DFT results

Task: estimate the PBEsol result for LiAu3 in I4/mmm, tetragonal (+0.75% equibiaxial strain in (001)).
Answer: density of states within about 0.2 eV of the Fermi level 0.245 states/eV per atom and mean Fermi velocity 10.57 10⁵ m/s

Q: What does LDA give for NbMo2CN2 in P-6m2, hexagonal (+0.5% equibiaxial strain in (11-20))?
A: The density of states within about 0.2 eV of the Fermi level is 0.292 states/eV per atom.

Task: estimate the PBEsol result for LaZr3Si4 in Pm.
Answer: density of states within about 0.2 eV of the Fermi level 0.450 states/eV per atom

Task: estimate the r2SCAN result for CoPt2RuSi4 in Pm, monoclinic (at 1.5 GPa).
Answer: density of states within about 0.2 eV of the Fermi level 0.177 states/eV per atom, spin polarisation near the Fermi level 20.96 % and largest spin moment on one atom 0.262 μB

Task: estimate the PBEsol result for Sc4ZnPb in P-6m2.
Answer: density of states within about 0.2 eV of the Fermi level 1.384 states/eV per atom

Task: estimate the revTPSS result for Ag3Sb in Pm-3m, cubic (at 20 GPa).
Answer: density of states within about 0.2 eV of the Fermi level 0.265 states/eV per atom

Task: estimate the PW91 result for rutile tungsten dioxide in P4_2/mnm, tetragonal.
Answer: density of states within about 0.2 eV of the Fermi level 0.267 states/eV per atom

Q: What does PBEsol give for AlFeCo2 in P4/mmm?
A: The density of states within about 0.2 eV of the Fermi level is 0.416 states/eV per atom, the mean Fermi velocity is 3.927 10⁵ m/s, the spin polarisation near the Fermi level is 15.24 % and the largest spin moment on one atom is 2.684 μB.
Experimentally, CoFe0.5Al0.5 (Pm-3m) has an ordered moment of 2.68 μB (film, 10 nm, for Fe, 300 K, XMCD sum rules).

Q: What does PBEsol give for Ti2NF2I in Pmmm, orthorhombic (at the lattice parameters of Ti2NF2Br)?
A: The density of states within about 0.2 eV of the Fermi level is 0.340 states/eV per atom.

Q: What does PBEsol give for rock-salt HfN in Fm-3m?
A: The density of states within about 0.2 eV of the Fermi level is 0.300 states/eV per atom and the mean Fermi velocity is 11.00 10⁵ m/s.

Q: What does LDA give for L10 iron platinum in P4/mmm, tetragonal (at 10 GPa)?
A: The density of states within about 0.2 eV of the Fermi level is 0.725 states/eV per atom, the mean Fermi velocity is 4.604 10⁵ m/s, the spin polarisation near the Fermi level is -22.08 % and the largest spin moment on one atom is 2.764 μB.
Experiment gives FePt (P4/mmm) an ordered moment of 2.8 μB (for Fe, by neutron diffraction, on a bulk sample).

Task: estimate the r2SCAN result for Al3C2F in P-4m2, tetragonal.
Answer: density of states within about 0.2 eV of the Fermi level 0.130 states/eV per atom